Computed values

Q: What does r²SCAN give for Se substituting for Te in Ca2TeCl2 (P-3m1) (1 in 6)?
A: The ΔE_sub is -0.74 eV.

Q: What does DFT-LDA give for Ir_Pt in trigonal In3Pt2 (#164) (1/12 substitution) (remark: doubtful: it includes the strain energy of another functional's geometry)?
A: The ΔE_sub is 0.70 eV.

Task: estimate the r²SCAN result for a (001)-oriented surface of orthorhombic BaGe3Sr (#63) (6.3-Å-thick slab).
Answer: workfunction 3.16 eV

Task: estimate the HSE result for a (101)-oriented surface of tetragonal Ca9In4 (#87) (14.7-Å-thick slab).
Answer: mean density of states in a window of roughly ±0.2 eV centred on EF 0.547 states/eV per atom

Q: What does r²SCAN give for tetragonal FeO4V (#119)?
A: The maximum local spin moment is 3.793 μ_B.
When FeO4V (P-1) is measured, the ordered moment is 4.51 μB (for Fe, the largest of three sites, along the ellipse's major axis, at 2 K, by neutron diffraction).

Q: What does HSE give for a neutral Sb vacancy in GaAl3Sb4 (I-42m) (32-atom cell, from the pure elements) (remark: doubtful: it includes the strain energy of another functional's geometry)?
A: The formation enthalpy is 3.81 eV.

Q: What does PBEsol+DMFT give for tetragonal Mn2NbV (#123)?
A: The computed E_gap is 0.00 eV.

Task: estimate the r²SCAN+D3(BJ) result for a sheet of MgAl2Se4 (R-3m) (2 layers).
Answer: electron affinity χ 3.29 eV

Q: What does SG4 give for a neutral Ru vacancy (12-fold site) in Hf4Ru7Ge6 (Im-3m) (34-atom cell)?
A: The mean density of states in a window of roughly ±0.4 eV centred on EF is 0.589 states/eV per atom.

Task: estimate the rev-vdW-DF2 result for a sheet of HfZr3Se8 (R-3m) (2 layers).
Answer: electron affinity χ 5.39 eV

Q: What does DFT-LDA give for Cd substituting for Ga in BaZn3Ga4 (P4/mmm) (1 in 16) (remark: doubtful: it includes the strain energy of another functional's geometry)?
A: The ΔE_sub is 0.41 eV.

Task: estimate the Stillinger-Weber (force field) result for triclinic Cd3Hg2S2Se4Zn (#1).
Answer: volume per atom 26.0 Å³/atom

Q: What does r²SCAN+D3(BJ)-ATM give for trigonal AgS2Y (#156)?
A: The electron effective mass is 0.90 m_e.

Task: estimate the HSE result for a (010)-oriented surface of monoclinic BaN3W (#12) (7.7-Å-thick slab).
Answer: surface energy per unit area 0.66 J m⁻²

Q: What does SevenNet-l3i5 (machine-learned potential) give for a (110)-oriented surface of tetragonal Mn8Si (#139) (10.4-Å-thick slab)?
A: The surface energy per unit area is 2.88 J m⁻².

Task: estimate the optB88-vdW result for Au substituting for Ti in L12 TiPt3 (Pm-3m) (1 in 8) (remark: doubtful).
Answer: mean density of states in a window of roughly ±0.4 eV centred on EF 0.511 states/eV per atom